DFT results

At the PET-OMATPES (a learned potential that was trained on r²SCAN), at its own relaxed structure and not DFT's level, SnIrZr (P-62c, hexagonal) shows a V/N of 19.3 A^3/atom. Experimentally, SnIrZr (P-62m) has a volume of 18.88 Å³/atom (diffraction).
At the optB86b-vdW level, delafossite copper(I) gallium oxide shows a V/N of 11.2 A^3/atom. As measured, it has a volume of 11.32 Å³/atom (diffraction).
According to HSE06+D3, cubic perovskite caesium tin chloride has a V/N of 33.6 A^3/atom. In experiments on it, the volume is 33.35 Å³/atom (diffraction).
According to GGA-PBE, Cs2Ba3(P2O7)2 (P212121) has a V/N of 18.5 A^3/atom. When Cs2Ba3(P2O7)2 (P212121) is measured, the volume is 17.60 Å³/atom (296 K, diffraction).
According to GGA-PBEsol, cubic zirconium tungstate (P213, cubic) has a V/N of 17.7 A^3/atom. Experiment gives it a volume of 17.44 Å³/atom (diffraction).
At the BEEF-vdW level, CuSiO3·H2O (R-3, rhombohedral) shows a V/N of 10.5 A^3/atom. In experiments on it, the volume is 9.99 Å³/atom (diffraction).
At the HSE06+D3 level, mercury chromium selenide (Fd-3m, cubic) (remark: D3 may have made this false) shows a V/N of 21.5 A^3/atom.
According to r²SCAN0, CsTmCdTe3 (Cmcm) has a V/N of 37.5 A^3/atom. In experiments on it, the volume is 36.54 Å³/atom (293 K, diffraction).